Calculated properties

At the v2-sregTM level, Heusler MnCo2Si (space group Fm-3m) (+4.5% biaxial strain in the (110) plane) shows a density of states within about 0.2 eV of the Fermi level of 0.334 states/eV per atom, a mean Fermi velocity of 4.809 10⁵ m/s, a spin polarisation near the Fermi level of 97.53 % and a largest spin moment on one atom of 3.042 μB. When unstrained MnCo2Si (L21, Fm-3m) is measured, the ordered moment is 3.6 μB (for Mn). At the rSCAN level, Rh₂Ge (space group No. 189) shows a formation energy of -0.4 eV/atom. At the DFT-PBEsol level, HfCdZnO₄ (space group No. 38) shows a mean electron effective mass of 0.27 m_e. At the DFT-r2SCAN level, NiZnP (space group No. 216) shows an electron-phonon coupling constant λ of 0.535 and an electrons' mean free path at 300 K of 4.492 nm. According to r2SCAN+rVV10, SnFeRuZr (space group No. 216) (+0.8% uniaxial strain along [110]) has an energy relative to the unstrained cell of 0.893 meV/atom and a uniaxial stress, positive in tension of 2.263 GPa. At the SOGGA level, W₃Te₄ (space group No. 176) (-1.5% uniaxial strain along [1-100]) shows a volume of 23 Å³/atom. According to DFT-HSE06, Rb₃CsS₂ (space group No. 115) has a formation energy of -1.1 eV/atom. According to DFT-r2SCAN, SnHgAg₂S₄ (space group No. 121) has a theoretical smallest direct gap of 0.300 eV. When SnHgAg2S4 (wurtzite-stannite, Pmn21) is measured, the band gap is 1.32 eV. According to MACE-MPA-0 (machine-learned potential), RuWMo₄ (space group No. 123) has an elastic constant C44 of 86.21 GPa, a Poisson's ratio (Hill average) of 0.369, a longitudinal speed of sound in a polycrystal of 5.784 km/s, a transverse speed of sound in a polycrystal of 2.634 km/s and an elastic Debye temperature of 354.7 K. At the DFT-PBEsol level, A15 vanadium-gallium shows a lattice constant a of 4.722 Å, a density of 7.019 g/cm³, a mean distance to the nearest neighbour of 2.431 Å, a shortest distance from V to its first shell of neighbours of 2.361 Å and a longest distance from V to its first shell of neighbours of 2.892 Å. As measured, V3Ga (Pm-3n) has a = 4.819 Å (A15) and a density of 6.6 g/cm³ (A15 (Cr3Si type)). At the DFT-HSE06 level, ZrSnSi₂O₇ (space group No. 5) shows a density of 4.455 g/cm³, a mean distance to the nearest neighbour of 1.724 Å, a lattice constant a of 7.017 Å, a lattice constant b of 8.762 Å, a lattice constant c of 4.664 Å and a β of the conventional cell of 100.6 °. According to DFT-r2SCAN, Zn₂PdMo (space group No. 123) (on the lattice of NbPdZn2) has a mean distance to the nearest neighbour of 2.673 Å and a mean distance from the Mo site to its 12 nearest neighbours of 2.824 Å. According to DFT-r2SCAN, TaVAu10 (space group Imm2) (remark: not the ground state; doubtful) has a highest zone-centre vibration of the computed cell of 183.3 cm⁻¹ and an energy of mixing from TaAu5 and VAu5 in the P-62m structure of 4.862 meV/atom. At the DFT-PBEsol level, AlTlLi₂Se₄ (space group No. 82) (-3% biaxial strain in the (001) plane, other dimensions held) shows a theoretical smallest direct gap of 1.537 eV. At the DFT-PBEsol level, CoMnCrSi (space group No. 216) (remark: doubtful) shows a density of states within about 0.2 eV of the Fermi level of 0.303 states/eV per atom, a mean Fermi velocity of 1.420 10⁵ m/s, a spin polarisation near the Fermi level of 66.92 %, a shear modulus (Hill average) of 104.8 GPa, a Young's modulus (Hill average) of 271.5 GPa and an elastic constant C11 of 306.8 GPa. According to DFT-PBEsol, Pd₂MgCaSi₂ (space group No. 164) (on the lattice of CaMgPd2Ga2) has a phonon-limited resistivity at 300 K of 20 μΩ cm. According to r2SCAN+SOC, SnZn₄Se₅ (space group No. 139) (on the lattice of Cd4SnSe5) has a density of states within about 0.2 eV of the Fermi level of 0.181 states/eV per atom. According to DFT-r2SCAN, BiLiTe₂ (space group No. 166) has a lattice constant a of 4.395 Å, a lattice constant c of 21.37 Å, a density of 6.563 g/cm³ and a mean distance to the nearest neighbour of 3.078 Å. According to DFT-PBEsol, B3 aluminum phosphide (-1.5% biaxial strain in the (111) plane) has a static dielectric constant of 10. In the lab, unstrained AlP (F-43m) shows a static permittivity of 9.8 (compilation). According to DFT-PBEsol, Ag₂GeTe₂Se (space group No. 36) (remark: without LO-TO splitting) has a highest zone-center phonon frequency of 232 cm-1. According to DFT-HSE06, sodium iodate (NaIO₃) (space group No. 31) has a theoretical smallest direct gap of 3.177 eV and a median energy of the optical transitions of 7.186 eV. At the MACE-MPA-0 (machine-learned potential) level, ScYSb (space group No. 129) shows a volume of 26 Å³/atom. According to DFT-r2SCAN, kesterite-type CZTSe has a lowest optical phonon at the zone centre (negative if imaginary) of 60.96 cm⁻¹, a mean lattice thermal conductivity at 300 K of 7.069 W/(m K), a lattice thermal conductivity across the c axis at 300 K of 6.926 W/(m K), a lattice thermal conductivity along the c axis at 300 K of 7.356 W/(m K) and a mean lattice thermal conductivity at 300 K with a single isotope of each element of 7.140 W/(m K). In experiments on it, the thermal conductivity is 3.2 W/(m K). According to DFT-r2SCAN, MgHgSe2 (space group P-4m2) (+1.2% biaxial strain in the (001) plane) has an energy relative to the unstrained cell of 1.016 meV/atom and a mean in-plane stress, positive in tension of 0.493 GPa. According to DFT (LDA), NaKRbSb (space group No. 216) has a theoretical band gap of 0.9 eV. According to DFT (LDA), ScYS₂ (space group No. 123) has a density of states within about 0.4 eV of the Fermi level of 0.480 states/eV per atom and an energy of mixing from YS and ScS in the Fm-3m structure of 46.23 meV/atom. At the MACE-MPA-0 (machine-learned potential) level, AuPtW (space group No. 129) shows a shear modulus (Hill average) of 53.64 GPa, a Young's modulus (Hill average) of 147.7 GPa, an elastic constant C11 of 333.6 GPa, an elastic constant C12 of 145.3 GPa, an elastic constant C13 of 150.5 GPa and an elastic constant C33 of 251.3 GPa. At the DFT-PBEsol level, cesium hydrosulfide (CsHS) (space group No. 11) (-1% biaxial strain in the (010) plane) shows a theoretical band gap of 3.1 eV. At the DFT (LDA) level, WSnO₅ (space group No. 38) shows a volume of 14 Å³/atom. At the PET-OMat-S (machine-learned potential) level, AlGaLa (space group No. 187) shows a shear modulus (Hill average) of 48.30 GPa, a Young's modulus (Hill average) of 115.5 GPa, an elastic constant C11 of 141.0 GPa, an elastic constant C12 of 36.43 GPa, an elastic constant C13 of 35.98 GPa and an elastic constant C33 of 85.02 GPa. According to evGW@r2SCAN, SnBe₂SiP₄ (space group No. 82) has a theoretical band gap of 1.9 eV. According to DFT-r2SCAN, Co₈Pd (space group No. 139) (+3% biaxial strain in the (001) plane, other dimensions held) has a mean distance to the nearest neighbour of 2.506 Å, a shortest distance from Pd to its first shell of neighbours of 2.605 Å and a longest distance from Pd to its first shell of neighbours of 2.640 Å.